## AlRu2W (space group Fm-3m)
MACE-MPA-0 (machine-learned potential) results
Hill-averaged shear modulus GH: 84.46 GPa
Young's modulus (Voigt–Reuss–Hill average): 231.7 GPa
elastic stiffness coefficient c11: 355.4 GPa
elastic stiffness coefficient c12: 272.5 GPa
elastic stiffness coefficient c44: 135.5 GPa
Poisson's ratio (Hill): 0.371

## MnO3P, sheet
PBEsol results
remark: not the ground state
ionization potential (IP): 6.8 eV

## ordered ZnSe0.5S0.5 (space group P-4m2), +2% biaxial strain in (001), no Poisson relaxation
CHGNet 0.3.0 (machine-learned potential) results
lowest optical-branch frequency at the BZ center (negative for an imaginary mode): 98.11 cm^-1

## MgZnF4 (space group I41/amd), at 2.5 GPa
PBE results
remark: doubtful
directionally averaged hole effective mass (harmonic mean): 2.442 mₑ

## GePb5Sn2 (space group P3m1), +1.5% strain along [0001], no Poisson relaxation
r2SCAN results
N(E) within ~0.4 eV of EF: 0.258 states/eV per atom

## ordered Zr0.5Ti0.5O2 (space group P-4m2)
TPSS results
remark: doubtful
average electron effective mass: 1.08 mₑ

## Al2CoNi2Ti (space group Amm2), -0.8% uniaxial deformation along [010]
r2SCAN results
average volume per atom: 12 Å^3/atom

## Ruddlesden–Popper Sr3Ti2O7 (space group I4/mmm)
rigid-ion Morse (force field) results
average volume per atom: 13 Å^3/atom
lab value: volume = 12.92 Å³/atom (diffraction)

## ordered Hf0.5Zr0.5O2 (space group Pc), under biaxial strain of -4.5% in the (001) plane
PBEsol results
distance from Hf to its farthest first-shell neighbor: 2.169 Å
lattice strain perpendicular to the (001) planes: 3.400 %

## BiInO3 (bismuth indate) (space group C2/m)
PBEsol results
directionally averaged hole effective mass (harmonic mean): 0.925 mₑ

## NbReS4, sheet, biaxial strain ε∥ = +2.4%
HSE06@PBE results
calculated minimum direct energy gap: 1.794 eV

## Sb3AsSe3 (space group R3m), +1.2% uniaxial strain along [1-100]
LDA results
remark: doubtful
average electron effective mass: 0.95 mₑ

## AgAlAu (space group R3m), sheared by +2.4% between the [0001] and [11-20] axes
PBEsol results
average nearest-neighbor distance: 2.641 Å
minimum distance from Al to its nearest neighbors: 2.624 Å
distance from Al to its farthest first-shell neighbor: 2.967 Å

## ordered Mg0.5Zn0.5O (space group R3m), under biaxial strain of -2% in the (10-10) plane
PBE0@PBE results
calculated minimum direct energy gap: 4.097 eV
lab value: Mg0.5Zn0.5O (alloy, P63mc): band gap = 4.5 eV (film)

## defect chalcopyrite cadmium gallium selenide (space group I-4)
r2SCAN results
unit cell dimension a: 5.814 Å
cell parameter along the c axis: 10.81 Å
crystallographic density Dx: 5.160 g/cm3
average nearest-neighbor distance: 2.456 Å
minimum distance from Cd to its nearest neighbors: 2.660 Å
distance from Cd to its farthest first-shell neighbor: 2.660 Å
lab value: a = 5.7 Å (thiogallate type (defect chalcopyrite)), density = 5.32 g/cm³ (defect chalcopyrite)

## CuCl2 (cupric chloride) (space group P21/c)
LDA results
remark: doubtful: it relaxed to a cell whose proportions differ from the given one's by over 8%
N(E) within ~0.2 eV of EF: 1.087 states/eV per atom

## Ce3O8Zr (space group C2/c)
PBEsol results
unit cell dimension a: 10.63 Å
cell parameter along the b axis: 10.70 Å
cell parameter along the c axis: 5.344 Å
crystallographic density Dx: 6.989 g/cm3
average nearest-neighbor distance: 2.194 Å
angle between the a and c axes of the conventional cell: 90.49 °

## Ga2InPSb2 (space group I-4m2), constrained to the InGa2PAs2 lattice
PBEsol results
remark: doubtful
N(E) within ~0.2 eV of EF: 0.034 states/eV per atom

## SrRu2As2 (space group I4/mmm), -3% uniaxial strain along [100], other dimensions held
PBEsol results
remark: without LO-TO splitting
highest Γ-point phonon frequency: 296 cm^-1

## ordered GaAs0.25Sb0.75 (space group Amm2)
r2SCAN results
ΔEf: -0.3 eV atom⁻¹

## ordered Ba0.5Sr0.5HfO3 (space group P4/mmm), at 12 GPa
HSE06@PBE results
calculated bandgap: 5.6 eV

## ordered Mg0.5Zn0.5SnO3 (space group R3)
PBEsol results
lowest optical-branch frequency at the BZ center (negative for an imaginary mode): 126.1 cm^-1

## Al5Ni2 (space group R-3m), under biaxial strain of +0.8% in the (0001) plane
LDA results
lattice strain perpendicular to the (0001) planes: -0.407 %

## As2Mg4Te (space group P-6m2)
PBEsol+SOC results
average volume per atom: 29 Å^3/atom

## zinc-blende GaSb (space group F-43m), +0.75% biaxial strain in the (110) plane
PBE results
E_strained − E_unstrained: 0.864 meV per atom
direction-averaged in-plane stress σip (positive for tension): 0.707 GPa

## Pb2SSe (space group P-4m2)
PBE results
ΔEf: -0.4 eV atom⁻¹

## ordered HgS0.5Te0.5 (space group P3m1), under biaxial strain of +0.5% in the (0001) plane
PBEsol results
average volume per atom: 30 Å^3/atom

## Au (gold)
SevenNet-l3i5 (machine-learned potential) results
longitudinal acoustic velocity (polycrystalline average): 2.904 km/s
aggregate shear-wave velocity VS: 0.739 km/s
elastic Debye temperature θD: 95.60 K
lab value: longitudinal speed of sound = 3240 m/s (293 K, hard-drawn), transverse speed of sound = 1.2 km/s (polycrystal, 295 K), Debye temperature = 165 K (fcc, 0 K, calorimetric)

## ordered Sn0.25Si0.75 (space group P-4m2), constrained to the GeSi3 lattice
GFN1-xTB (tight binding) results
lowest optical-branch frequency at the BZ center (negative for an imaginary mode): 28.99 cm^-1

## CuF2 (cupric fluoride) (space group P42/mnm), under biaxial strain of +1.2% in the (001) plane
MACE-MPA-0 (machine-learned potential) results
average volume per atom: 12 Å^3/atom
lab value: unstrained CuF2 (P21/c): volume = 11.57 Å³/atom (diffraction)

## rock-salt HfN (space group Fm-3m), -3% biaxial strain in the (001) plane
PBE results
average volume per atom: 11 Å^3/atom
lab value: unstrained HfN (Fm-3m): volume = 11.53 Å³/atom (diffraction)

## B4EuFe4 (space group P42/n)
PBE+U results
highest spin magnetic moment among all atomic sites: 6.610 μ_B